ZnGa2GeN4 (I-4, tetragonal) by HSE → theoretical band gap 2.87 eV; vs measured: ZnGa2GeN4 (alloy, P63mc): band gap 3.02 eV
rubidium potassium copper phosphide (RbKCuP) (Pnma, orthorhombic) by HSE → theoretical band gap 1.74 eV
ThMo2O8 (P212121) by HSE → theoretical band gap 5.13 eV
KSi2As2 (Immm, orthorhombic) by HSE → theoretical band gap 1.32 eV
Na2Sc2Hg3 (I4/mmm) by r2SCAN+rVV10 → theoretical band gap 0.00 eV
Na2SrGeS4 (Fmm2) by HSEsol → theoretical band gap 3.47 eV; vs measured: Na2SrGeS4 (trigonal): band gap 3.8 eV
ScSbO4 (P21/c) by HSE → theoretical band gap 4.14 eV
lead lanthanum thorium oxide (Pb4La4Th5O20) (Cmcm, orthorhombic) by HSE → theoretical band gap 2.81 eV
aluminum telluride (AlTe3) (P-3m1, trigonal) by r2SCAN+D4 (remark: without spin-orbit coupling) → theoretical band gap 0.44 eV
Fe4Ni3Pt2 intermetallic (I4/mmm, tetragonal) by r²SCAN → theoretical band gap 0.00 eV
Hf7Al3B20 (P6/mmm) by GGA-PBEsol → theoretical band gap 0.00 eV
Ge2SiO6 (Pnma) by HSE → theoretical band gap 5.43 eV
LiScHf5Zr14O39 (P1, triclinic) by HSE → theoretical band gap 2.23 eV
nickel telluride (NiTe3) (P2/m, monoclinic) by r2SCAN+rVV10 → theoretical band gap 0.00 eV
strontium calcium tin telluride (SrCa2Sn3Te6) (P-3m1, trigonal) by DD-RSH-CAM with spin-orbit coupling → theoretical band gap 1.31 eV
rubidium lithium oxide (RbLiO2) (C2/m, monoclinic) by HSE → theoretical band gap 4.46 eV